D0a MoNi3: theory against experiment

Volume: calculated: SevenNet-0 (machine-learned potential) 11.9 Å³/atom; r²SCAN 11.54 Å³/atom; optPBE-vdW 12 Å³/atom; PBEsol 11.42 Å³/atom; GAM 11.87 Å³/atom; MACE-MPA-0 (machine-learned potential) 11.98 Å³/atom; r2SCAN+rVV10 11.44 Å³/atom; PBE 11.89 Å³/atom; optB88-vdW 11.9 Å³/atom; LDA 11.15 Å³/atom; PW91 11.88 Å³/atom; HISS 11.26 Å³/atom; HSE06 11.43 Å³/atom; HSEsol 11.13 Å³/atom | experiment: 11.90 Å³/atom (diffraction)